BaPt2Zn2 in I4/mmm, (100) surface, 10.8 Å film by DFT (PBEsol) → surface energy γ 0.99 J m-2
InCdAgSe$_3$ in Cm, no. 8 by MACE-MPA-0+D3(BJ) (machine-learned potential) → average volume per atom 28.2 Å3/atom
Fe$_2$Na$_2$OSe$_2$ in I4/mmm, no. 139 by DFT (PBEsol) → density of states within about 0.4 eV of the Fermi energy 0.586 states/eV per atom, electron spin polarization in an energy window around E$_F$ -39.73 %, highest spin magnetic moment among all atomic sites 3.119 μB; vs measured: ordered moment = 3 μB (powder, for Fe, 57Fe Mössbauer hyperfine field extrapolated to 0 K)
Cs2FeNiC6N6 in Fm-3m by DFT-LDA → highest spin magnetic moment among all atomic sites 1.544 μB
NiPt$_3$Co$_4$ in Immm, no. 71 by EAM (force field) (remark: without LO-TO splitting) → highest-frequency Γ mode without LO–TO splitting 264 cm^-1
Cd$_6$Pb$_2$Se$_5$Te$_3$ in P1, no. 1, neutral Se vacancy (V$_{\mathrm{Se}}$) (site 2 of 5), supercell size: 32 atoms, reference: pure elements by DFT (PBEsol) → E$_{form}$ 2.43 eV
BiSbSe$_3$ in Pmn2$_1$, no. 31, 2D sheet, 3L by r2SCAN+D3(BJ) → cleavage energy E$_{cl}$ 0.48 J m-2
TaFeTe$_3$ in P2$_1$/m, no. 11 by HSE06+D3(BJ) → magnetic moment per atom 0.51 μB per atom